Simulation summary

r²SCAN predicts that orthorhombic BaCrO₄ (Cmcm) has an absolute value of the nuclear quadrupole coupling constant of chromium of 4.60 MHz and a frequency of the uppermost Cr NQR line of 2.30 MHz. Experiment gives BaCrO4 (Pnma) a quadrupole coupling of 4.9 MHz (for Cr, for ⁵³Cr, at room temperature, by nuclear magnetic resonance, on a powder).
r²SCAN predicts that monoclinic NaSrB₅O₉ (P2₁/c) has an absolute value of the nuclear quadrupole coupling constant of strontium of 46.0 MHz and a frequency of the uppermost Sr NQR line of 7.63 MHz.
r²SCAN gives tetragonal SrIr₂GeSi (P4/nmm) an absolute value of the nuclear quadrupole coupling constant of germanium of 30.9 MHz, a frequency of the uppermost Ge NQR line of 5.15 MHz, an EFG V_zz (Si) of -2.05 ×10²¹ V/m² and a (V_xx − V_yy)/V_zz at the Si site of 0.00.
r²SCAN predicts that tetragonal AgCd₂GaS₄ (I4̄2m) has an absolute value of the nuclear quadrupole coupling constant of gallium of 0.331 MHz, a frequency of the uppermost Ga NQR line of 0.165 MHz, an EFG V_zz (S) of 6.08 ×10²¹ V/m², a (V_xx − V_yy)/V_zz at the S site of 0.63, an absolute value of the nuclear quadrupole coupling constant of sulfur of 10.2 MHz and a frequency of the uppermost S NQR line of 5.42 MHz.
r2SCAN+U+rVV10 predicts that orthorhombic VOI₂ (Immm) has an absolute value of the nuclear quadrupole coupling constant of oxygen of 0.869 MHz, a frequency of the uppermost O NQR line of 0.260 MHz, an EFG V_zz (I) of -15.0 ×10²¹ V/m², a (V_xx − V_yy)/V_zz at the I site of 0.57, an absolute value of the nuclear quadrupole coupling constant of iodine of 250 MHz and a frequency of the uppermost I NQR line of 71.1 MHz.
r²SCAN predicts that La2IrAl3 (R-3m) has an absolute value of the nuclear quadrupole coupling constant of aluminum of 4.23 MHz and a frequency of the uppermost Al NQR line of 1.20 MHz.
r²SCAN gives orthorhombic Mg₂ZnSnF₈ (Cmmm) an absolute value of the nuclear quadrupole coupling constant of zinc of 6.73 MHz, a frequency of the uppermost Zn NQR line of 1.82 MHz, an EFG V_zz (Sn) of 4.60 ×10²¹ V/m² and a (V_xx − V_yy)/V_zz at the Sn site of 0.20.
r2SCAN+rVV10 predicts that monoclinic C₁₄H₁₈Cl₂N₂S₂ (P2₁/c) has an absolute value of the nuclear quadrupole coupling constant of sulfur of 45.1 MHz, a frequency of the uppermost S NQR line of 23.9 MHz, an EFG V_zz (Cl) of 2.83 ×10²¹ V/m², a (V_xx − V_yy)/V_zz at the Cl site of 0.33, an absolute value of the nuclear quadrupole coupling constant of chlorine of 5.60 MHz and a frequency of the uppermost Cl NQR line of 2.85 MHz.
r²SCAN gives CsFeIO6 (P312) an absolute value of the nuclear quadrupole coupling constant of oxygen of 7.98 MHz and a frequency of the uppermost O NQR line of 2.33 MHz.
r²SCAN gives CaMn4Ge6 (I-42m) an absolute value of the nuclear quadrupole coupling constant of manganese of 42.0 MHz and a frequency of the uppermost Mn NQR line of 11.7 MHz.
r²SCAN predicts that tetragonal CaHf₂Pd₃ (P4/mmm) has an absolute value of the nuclear quadrupole coupling constant of hafnium of 512 MHz and a frequency of the uppermost Hf NQR line of 110 MHz.
r2SCAN+rVV10 gives orthorhombic RbNa₂Sn₂Cl₇ (Imm2) an absolute value of the nuclear quadrupole coupling constant of sodium of 1.13 MHz, a frequency of the uppermost Na NQR line of 0.613 MHz, an EFG V_zz (Sn) of -7.99 ×10²¹ V/m² and a (V_xx − V_yy)/V_zz at the Sn site of 0.06.
r²SCAN gives tetragonal CaRuRhB₂ (I4̄m2) an absolute value of the nuclear quadrupole coupling constant of boron of 1.65 MHz and a frequency of the uppermost B NQR line of 0.834 MHz.
r²SCAN predicts that triclinic RbAsBrF₃ (P1̄) has an absolute value of the nuclear quadrupole coupling constant of arsenic of 175 MHz, a frequency of the uppermost As NQR line of 87.7 MHz, an EFG V_zz (Br) of -8.42 ×10²¹ V/m², a (V_xx − V_yy)/V_zz at the Br site of 0.22, an absolute value of the nuclear quadrupole coupling constant of bromine of 62.9 MHz and a frequency of the uppermost Br NQR line of 31.7 MHz.
r²SCAN predicts that monoclinic LuBiO₄ (C2/c) has an absolute value of the nuclear quadrupole coupling constant of bismuth of 204 MHz and a frequency of the uppermost Bi NQR line of 33.9 MHz.
r²SCAN predicts that hexagonal Zr₅In₃S (P6₃/mcm) has an absolute value of the nuclear quadrupole coupling constant of sulfur of 5.23 MHz and a frequency of the uppermost S NQR line of 2.62 MHz.
r²SCAN gives Sr2HIO6 (P1) an absolute value of the nuclear quadrupole coupling constant of iodine of 181 MHz and a frequency of the uppermost I NQR line of 53.7 MHz.
r²SCAN gives tetragonal Y₇Co₄InGe₁₂ (P4/m) an absolute value of the nuclear quadrupole coupling constant of indium of 205 MHz and a frequency of the uppermost In NQR line of 34.1 MHz.
r2SCAN+rVV10 gives orthorhombic K₂BeTe₂ (Ibam) an absolute value of the nuclear quadrupole coupling constant of beryllium of 0.032 MHz, a frequency of the uppermost Be NQR line of 0.017 MHz, an EFG V_zz (Te) of -17.6 ×10²¹ V/m² and a (V_xx − V_yy)/V_zz at the Te site of 0.17.
r²SCAN gives monoclinic Rb₂K₂Hg₂O (C2/m) an absolute value of the nuclear quadrupole coupling constant of potassium of 7.91 MHz, a frequency of the uppermost K NQR line of 4.01 MHz, an EFG V_zz (O) of 0.51 ×10²¹ V/m², a (V_xx − V_yy)/V_zz at the O site of 0.85, an absolute value of the nuclear quadrupole coupling constant of oxygen of 0.317 MHz and a frequency of the uppermost O NQR line of 0.086 MHz.
r²SCAN gives monoclinic Tl₂CuAsO₄ (P2₁) an absolute value of the nuclear quadrupole coupling constant of arsenic of 36.6 MHz and a frequency of the uppermost As NQR line of 19.4 MHz.
r2SCAN+rVV10 predicts that Cs2TiCu2Po4 (C222) has an absolute value of the nuclear quadrupole coupling constant of titanium of 0.305 MHz, a frequency of the uppermost Ti NQR line of 0.059 MHz, an EFG V_zz (Po) of 27.5 ×10²¹ V/m² and a (V_xx − V_yy)/V_zz at the Po site of 0.74.
r²SCAN predicts that SrPtGe (I41md) has an absolute value of the nuclear quadrupole coupling constant of germanium of 30.5 MHz and a frequency of the uppermost Ge NQR line of 4.70 MHz.
r²SCAN gives ZrNb (P4/nmm) an absolute value of the nuclear quadrupole coupling constant of niobium of 41.1 MHz and a frequency of the uppermost Nb NQR line of 6.85 MHz.
r2SCAN+rVV10 gives triclinic C₁₇H₂₁NO (P1̄) an absolute value of the nuclear quadrupole coupling constant of nitrogen of 3.84 MHz and a frequency of the uppermost N NQR line of 2.99 MHz.
r2SCAN+rVV10 gives CsSmS2 (P63/mmc) an absolute value of the nuclear quadrupole coupling constant of sulfur of 0.070 MHz and a frequency of the uppermost S NQR line of 0.035 MHz.
r²SCAN gives triclinic Co₂Ru₂Ir₅ (P1̄) an absolute value of the nuclear quadrupole coupling constant of ruthenium of 19.9 MHz and a frequency of the uppermost Ru NQR line of 5.97 MHz.
r2SCAN+U predicts that monoclinic Co(VO)₂(PO₄)₂ (P2₁/c) has an absolute value of the nuclear quadrupole coupling constant of vanadium of 8.44 MHz, a frequency of the uppermost V NQR line of 1.80 MHz, an EFG V_zz (P) of -1.46 ×10²¹ V/m² and a (V_xx − V_yy)/V_zz at the P site of 0.77.
r²SCAN gives trigonal MgGeTeO₆ (P3̄1c) an absolute value of the nuclear quadrupole coupling constant of oxygen of 7.04 MHz and a frequency of the uppermost O NQR line of 1.95 MHz.
r²SCAN gives monoclinic MnGa₂AlSe₆ (C2/c) an absolute value of the nuclear quadrupole coupling constant of gallium of 10.4 MHz, a frequency of the uppermost Ga NQR line of 5.92 MHz, an EFG V_zz (Al) of -1.36 ×10²¹ V/m², a (V_xx − V_yy)/V_zz at the Al site of 0.06, an absolute value of the nuclear quadrupole coupling constant of aluminum of 4.81 MHz and a frequency of the uppermost Al NQR line of 1.44 MHz.
r²SCAN gives orthorhombic MgAg₂Ga₄ (Imm2) an absolute value of the nuclear quadrupole coupling constant of gallium of 13.5 MHz and a frequency of the uppermost Ga NQR line of 6.92 MHz.
r²SCAN predicts that orthorhombic GdIr₂B₂ (Fddd) has an absolute value of the nuclear quadrupole coupling constant of boron of 1.32 MHz and a frequency of the uppermost B NQR line of 0.754 MHz.